Q: What does r2SCAN+rVV10 give for In3SeS2 (space group Cmcm)?
A: The volumetric mass density is 4.90 g/cm3, the energy above the convex hull of competing phases is 11 meV per atom and the cohesive energy is 3.48 eV per atom.

Q: What does DFT (r2SCAN) give for HoOI (space group P4/nmm) (remark: 4f moments left out)?
A: The net magnetic moment μ is 0.00 μB per atom.

Task: estimate the r2SCAN+rVV10 result for CaMgCl4 (space group I41/a, tetragonal).
Answer: volumetric mass density 2.42 g/cm3, energy above the convex hull of competing phases 46 meV per atom and cohesive energy 4.00 eV per atom

Q: What does harmonic phonons (r2SCAN, with PBEsol+U's Born charges) give for Sr7CuPd8F48 (space group P-1, triclinic)?
A: The lowest Γ-point optical phonon frequency (r2SCAN, negative if imaginary) is -36 cm^-1, the highest zone-centre mode frequency from r²SCAN, neglecting LO–TO splitting is 655 cm^-1, the DFT (r2SCAN) frequency of the lowest-lying period-doubling lattice mode (imaginary taken as negative) is -35 cm^-1, the softest unstable phonon frequency calculated with the r2SCAN functional (negative, or 0 if there is none) is -36 cm^-1 and the highest frequency in the r²SCAN phonon dispersion is 655 cm^-1.

Q: What does r2SCAN+rVV10 give for a cubic BTO(210) slab (space group Pm-3m, cubic)?
A: The surface energy γ is 1.37 J/m².

Q: What does r2SCAN+U give for ZnNi4O5 (space group C2/m)?
A: The volumetric mass density is 6.81 g/cm3 and the energy above the convex hull of competing phases is 25 meV per atom.

Task: estimate the r2SCAN+D4 result for boron nitride (space group P-62c, hexagonal).
Answer: volumetric mass density 2.24 g/cm3 and energy above the convex hull of competing phases 5 meV per atom
Experiment gives BN (phase not stated) a density of 2.25 g/cm³ (300 K).

Q: What does hybrid DFT (HSE06) give for La3Y2Ga3O12 (space group Ia-3d)?
A: The computed minimum direct energy gap is 4.79 eV.

Q: What does DFT (r2SCAN) give for scandium borate (space group Pnma, orthorhombic)?
A: The net magnetic moment μ is 0.00 μB per atom.

Q: What does r2SCAN+rVV10 give for the (12-38) surface of Ag3F4 (space group R-3m)?
A: The surface energy γ is 0.51 J/m².

Task: estimate the DFT (r2SCAN) result for a Zn24Se6S17(10-1) slab (space group Pm, monoclinic).
Answer: surface energy γ 0.60 J/m²

Q: What does G0W0@r2SCAN give for ordered GeSe1.5S0.5 (space group I212121, orthorhombic)?
A: The quasi-particle gap from single-shot GW is 2.07 eV.

Task: estimate the r2SCAN+rVV10 result for HfGaSb (space group P4/nmm, tetragonal).
Answer: net magnetic moment μ 0.00 μB per atom

Q: What does DFT (r2SCAN) give for ordered Ba0.5Ca0.5O2 (space group Pca21, orthorhombic)?
A: The enthalpy of formation is -2.08 eV per atom.

Q: What does r2SCAN, for its lowest face give for V5W4S (space group Cmcm, orthorhombic)?
A: The γs is 1.11 J/m² and the Φ is 4.10 eV.

Q: What does DFT (r2SCAN) give for CoPt (space group P63/mmc, hexagonal)?
A: The volume is 13.4 A^3/atom.
Experimentally, CoPt (P4/mmm) has a volume of 13.34 Å³/atom (diffraction).

Task: estimate the r2SCAN+rVV10 result for Sn2TaF9 (space group P213, cubic).
Answer: volume 17.6 A^3/atom

Q: What does r2SCAN+rVV10 give for NaTaSeS (space group P63mc, hexagonal)?
A: The incompressibility is 83 GPa.

Q: What does DFT (r2SCAN) give for the (311) surface of Cs2BaCaH6 (space group Fm-3m)?
A: The surface energy γ is 0.43 J/m².

Task: estimate the DFT (r2SCAN) result for a trivanadium tetrasulfide(101) slab (space group C2/m, monoclinic).
Answer: r2SCAN E_ads(N2, molecular) -0.38 eV

Q: What does DFT (r2SCAN) give for Ba2GeN2 (space group P42/mbc, tetragonal)?
A: The shear modulus G is 19 GPa and the Young's modulus of elasticity is 52 GPa.

Task: estimate the DFT (r2SCAN) result for ZnScAlO4 (space group P2/m, monoclinic).
Answer: shear modulus G 77 GPa and Young's modulus of elasticity 203 GPa

Task: estimate the r2SCAN+rVV10 result for Ta2HS (space group P4/nmm, tetragonal).
Answer: volume 13.0 A^3/atom

Task: estimate the r2SCAN+rVV10 result for a CsZrTe2(10-11) slab (space group R-3m, rhombohedral).
Answer: surface energy γ 0.41 J/m²

Task: estimate the DFT (r2SCAN) result for Sr2NiSi2 (space group C2/m, monoclinic).
Answer: shear modulus G 25 GPa and Young's modulus of elasticity 64 GPa

Task: estimate the r2SCAN+rVV10 result for BaIrGeO (space group P4/nmm, tetragonal).
Answer: net magnetic moment μ 0.00 μB per atom

Q: What does r2SCAN+U give for NiCr2Si2O8 (space group P21/c, monoclinic)?
A: The volume is 10.4 A^3/atom.

Task: estimate the r2SCAN+rVV10 result for CsCuSiS3 (space group P21, monoclinic).
Answer: net magnetic moment μ 0.00 μB per atom

Q: What does r2SCAN+rVV10 give for the (0001) surface of TlSmS2 (space group R-3m) (remark: may be polar)?
A: The surface energy γ is 0.91 J/m².

Q: What does r2SCAN+rVV10 give for ordered Cs0.5Li5.5TaSbS8 (space group P-1, triclinic)?
A: The computed bandgap energy is 2.58 eV.

Q: What does DFT (r2SCAN) give for NaSc30Se45 (space group C2/m, monoclinic)?
A: The incompressibility is 26 GPa.

Q: What does DFT (r2SCAN) give for MnFeCo (space group P21/m, monoclinic)?
A: The shear modulus G is 85 GPa and the Young's modulus of elasticity is 214 GPa.